Q: What does DFT (PBEsol) give for Cd2 Hg1 S2 Te1 [#44] (biaxial ε_∥ = +1.5%, (010) plane)?
A: The V/N is 28.1 Å³/atom.

Task: estimate the DFT (LDA) result for ordered Mg0.75Hg0.25S [#215].
Answer: V/N 22.5 Å³/atom

Task: estimate the hybrid DFT (HSE06) result for the tantalum molybdenum silicide TaMoSi [#69].
Answer: V/N 15.1 Å³/atom

Q: What does DFT (LDA) give for the Mg-Ga compound MgGa2 [#155]?
A: The V/N is 18.3 Å³/atom.
Measurements on MgGa2 (P63/mmc) find a volume of 19.01 Å³/atom (diffraction).

Task: estimate the SevenNet-l3i5 (machine-learned potential) result for aluminum nitride [#216] (biaxial ε_∥ = -1%, (001) plane).
Answer: V/N 10.6 Å³/atom
Experimentally, unstrained AlN (P63mc) has a volume of 10.43 Å³/atom (diffraction).

Task: estimate the r2SCAN+D3(BJ)+SOC result for As2 In6 N3 P1 [#157].
Answer: V/N 20.8 Å³/atom

Q: What does PET-OMAD-S+D3(BJ) (machine-learned potential) give for Al4GaN5 [Immm] (-1.2% biaxial strain in the (001) plane)?
A: The V/N is 8.2 Å³/atom.

Q: What does DFT (r2SCAN) give for BaSrZn2Ge2 [P-3m1]?
A: The V/N is 26.0 Å³/atom.

Task: estimate the PET-OMat-S (machine-learned potential) result for palladium silicide [#129].
Answer: V/N 14.9 Å³/atom
Experimentally, Pd2Si (P-62m) has a volume of 13.94 Å³/atom (diffraction).

Task: estimate the DFT (PBEsol) result for SrZnOTe [P63mc] (+1.5% biaxial strain in the (10-10) plane).
Answer: V/N 23.2 Å³/atom

Task: estimate the DFT (r2SCAN) result for magnesium metastannate [#63].
Answer: V/N 10.8 Å³/atom

Q: What does DFT (PBEsol) give for Ca1 Ge1 P1 Rh2 [#107]?
A: The V/N is 16.4 Å³/atom.